First-principles data

Calculations on K2PtAs2 in Cmcm with hybrid DFT (HSE06) yield a theoretical energy band gap of 1.03 eV.

With evGW0@r2SCAN, we obtain for MgZnGa2Al2O8 in Imm2 a theoretical energy band gap of 6.31 eV.

Calculations on the (010) facet of Ca₂RhGeSn in #12 (6.6 Å thick layer) with hybrid DFT (HSE06) yield a theoretical energy band gap of 0.00 eV.

Calculations on the (101) facet of Ti₄CuBi₂ in #140 (4.4 Å thick layer) with hybrid DFT (HSE06) yield a theoretical energy band gap of 0.00 eV.

Calculations on Zr₁₂Al₅InN₆ in #189 with DFT-PBEsol yield a theoretical energy band gap of 0.00 eV.

With DFT (LDA), we obtain for the (001) facet of Al₁₂Si in #204 (11.4 Å thick layer) a theoretical energy band gap of 0.00 eV.

Calculations on a (11-20) film of Ba2PdGe (about 9 Å thick (on the ordered crystal's own axes)) with GAM yield a theoretical energy band gap of 0.00 eV.

Calculations on a (112̄0) surface slab of LaY₄Al₂ (about 8 Å thick, orientation given in the ordered crystal's axes, with gallium in place of the outermost aluminum) with DFT-PBEsol yield a theoretical energy band gap of 0.00 eV.

Calculations on the (110) facet of Zr₂TiNb₂N₅ in #107 (8.8 Å thick layer) with HSE12s yield a theoretical energy band gap of 0.00 eV.

With DFT (r2SCAN), we obtain for CaAuP in #194 a theoretical energy band gap of 0.00 eV.

Calculations on the (110) facet of Ca₄Mg in #87 (13.6 Å thick layer) with hybrid DFT (HSE06) yield a theoretical energy band gap of 0.00 eV.

With hybrid DFT (HSE06), we obtain for TiNi in Cmcm a theoretical energy band gap of 0.00 eV. As measured, TiNi (phase not stated) has a band gap of 0 eV (metallic, no gap).

With hybrid DFT (HSE06), we obtain for a (110) surface slab of Zr₃Fe₂Rh (roughly 9 Å in thickness, a {110} face of the cubic parent, outermost iron substituted with ruthenium) a theoretical energy band gap of 0.00 eV.

Calculations on the (100) facet of CaCoNiGe₂ in #119 (4.0 Å thick layer) with DFT (r2SCAN) yield a theoretical energy band gap of 0.00 eV.

Calculations on the (100) facet of NbPt₂ in #71 (5.6 Å thick layer) with HSE03+SOC yield a theoretical energy band gap of 0.00 eV.

Calculations on the (100) facet of TaIr₅ in #65 (3.9 Å thick layer) with DFT-PBEsol yield a theoretical energy band gap of 0.00 eV.

Calculations on the (112̄0) facet of ZrAgAl in #194 (4.5 Å thick layer) with DFT (r2SCAN) yield a theoretical energy band gap of 0.00 eV.

Calculations on Na₂YScSe₄ in #10 with mBJ yield a theoretical energy band gap of 2.22 eV.

Calculations on the (112̄0) facet of ordered Ga₀.₅Al₀.₅As₀.₅Sb₀.₅ in #160 (4.2 Å thick layer) with r2SCAN+D4 yield a theoretical energy band gap of 1.75 eV.

With LAK, we obtain for the (001) surface of SiSn in P4322 (7.4 Å film, hydrogen-capped) a theoretical energy band gap of 2.09 eV.

With DFT-PBEsol, we obtain for CsAcS₂ in #166 a theoretical energy band gap of 2.52 eV.

Calculations on the (100) surface of BaZnOS in Pca21 (15.6 Å film) with HSEsol (remark: doubtful: differences from other cells or methods may come from unequal k-meshes, smearings or other settings) yield a theoretical energy band gap of 3.05 eV. In experiments on bulk BaZnOS (Cmcm), the band gap is 3.9 eV (powder, diffuse reflectance).

With hybrid DFT (HSE06), we obtain for the (11-20) surface of In3GaAs4 in P3m1 (8.4 Å film) a theoretical energy band gap of 1.78 eV. As measured, bulk In0.75Ga0.25As (alloy, F-43m) has a band gap of 0.57 eV (12 K, band-to-band photoluminescence peak).

With PBEsol+DMFT, we obtain for the (110) facet of FeCoPt in #107 (5.7 Å thick layer) a theoretical energy band gap of 0.00 eV.